Measurements on MgZn2O3 (alloy, P63mc) find a band gap of 3.99 eV (film, optical transmission). v2-sregTM gives MgZn2O3 (Pmm2) a calculated Eg (direct) of 1.378 eV. evGW@r2SCAN predicts that RbAlAsH (No. 156) has a calculated Eg (direct) of 3.734 eV. HSE06 hybrid DFT gives Pb2H2O2ClBr (No. 156) a calculated Eg (direct) of 4.282 eV. DFT (PBEsol) predicts that LiAg3I4 (I-42m) has a calculated Eg (direct) of 1.826 eV. WC gives BaSr2CaTe4 (No. 10) (-0.5% biaxial strain in the (100) plane) a calculated Eg (direct) of 1.481 eV. PBEsol+D3(BJ) predicts that CdAlAsSe (No. 160) (on the lattice of ZnAlAsSe) has a calculated Eg (direct) of 1.716 eV. r2SCAN meta-GGA gives Al4PAsSb2 (No. 25) a calculated Eg (direct) of 1.331 eV. AM05+U gives Bi2VSbO8 (No. 82) (at 20 GPa) a calculated Eg (direct) of 1.921 eV. HSE06 hybrid DFT predicts that Na2CuPS4 (No. 121) has a calculated Eg (direct) of 2.702 eV. DD-r2SCANH gives Mg5ZnO6 (P-4m2) a calculated Eg (direct) of 5.952 eV. optB86b-vdW gives α-KHF2 (I4/mcm) a calculated Eg (direct) of 7.267 eV. HSE06 hybrid DFT gives Al6P3As2Sb (No. 115) a calculated Eg (direct) of 1.586 eV.